Simulation summary

compound, space group, system, theory, result, measured
YAsS, "Pnma, #62", -, r2SCAN, lattice constant a 17.02 Å; lattice constant b 3.810 Å; lattice constant c 3.848 Å, "a = 16.889, b = 3.806, c = 3.841 Å (high-resolution synchrotron powder X-ray diffraction, on the paper's own axes)"
Ta3Ti2V2C7, "R-3m, #166", "F at the C position (F_C) (next to 6 Ta), 14.3% F-doped", r2SCAN, lattice constant a 3.047 Å; lattice constant c 55.95 Å; mean distance from the doped site to its 6 nearest neighbours 2.502 Å; change in volume per atom 4.620 %, -
CdAs2 (cadmium diarsenide), "I4_122, #98", -, HSE06, lattice constant a 8.059 Å; lattice constant c 4.701 Å, "a = 7.954, c = 4.678 Å"
Pd7Al3, P-1, "Hg substituting for Al (10-fold site), 1 in 9", r2SCAN, lattice constant a 4.092 Å; lattice constant b 5.437 Å; lattice constant c 7.139 Å; mean distance from the doped site to its 10 nearest neighbours 2.752 Å; change in volume per atom 1.898 %, -
TaCoSi, "Pnma, #62", "Hf at the Ta position (Hf_Ta), substituted fraction x = 1/8", r2SCAN, lattice constant a 6.201 Å; lattice constant b 3.647 Å; lattice constant c 6.986 Å; mean distance from the doped site to its 11 nearest neighbours 2.750 Å; change in volume per atom 1.011 %, -
ScCuSe2, P3m1, -, r2SCAN, lattice constant a 3.916 Å; lattice constant c 6.297 Å, -
Mg2Zn2S3Se, "Pm, #6", -, r2SCAN, lattice constant a 6.451 Å; lattice constant b 3.961 Å; lattice constant c 6.867 Å, -
V3Mo8, "C2/m, #12", "Cr at the vanadium position (Cr_V) (site 2 of 2), substituted fraction x = 1/9", r2SCAN, lattice constant a 9.812 Å; lattice constant b 3.103 Å; lattice constant c 11.15 Å; mean distance from the doped site to its 8 nearest neighbours 2.665 Å; change in volume per atom -0.289 %, -
Nb4InSiC2, "P-6m2, #187", -, r2SCAN, lattice constant a 3.205 Å; lattice constant c 13.38 Å, -
Zr3Pd4Ge2Si2, "C2/m, #12", "Sb at the Si position (Sb_Si), substituted fraction x = 1/6", r2SCAN, lattice constant a 7.956 Å; lattice constant b 13.43 Å; lattice constant c 4.034 Å; mean distance from the doped site to its 6 nearest neighbours 2.638 Å; change in volume per atom 2.099 %, -
IrIn8O8, I4/mmm, "Cd substituting for In (site 2 of 2), 1 in 16", r2SCAN, lattice constant a 7.253 Å; lattice constant c 10.32 Å; mean distance from the doped site to its 4 nearest neighbours 2.259 Å; change in volume per atom 0.513 %, -
Ti2MoAl5, "P4/mmm, #123", -, r2SCAN, lattice constant a 3.869 Å; lattice constant c 8.239 Å, -
Ni2Si3, "P6_3/mmc, #194", -, r2SCAN, lattice constant a 3.656 Å; lattice constant c 11.07 Å, -
LaSn2Sb, P4/mmm, "Cd substituting for Sb, 1 in 8", r2SCAN, lattice constant a 4.719 Å; lattice constant c 5.001 Å; mean distance from the doped site to its 12 nearest neighbours 3.382 Å; change in volume per atom -0.570 %, -
VSn3S8, "R-3m, #166", -, PBEsol, lattice constant a 7.335 Å; lattice constant c 17.09 Å, -
Mg3CdZn4S8, "P3m1, #156", "Bi at the Mg position (Bi_Mg) (site 1 of 3), substituted fraction x = 1/9", r2SCAN, lattice constant a 3.935 Å; lattice constant c 25.99 Å; mean distance from the doped site to its 4 nearest neighbours 2.786 Å; change in volume per atom 1.620 %, -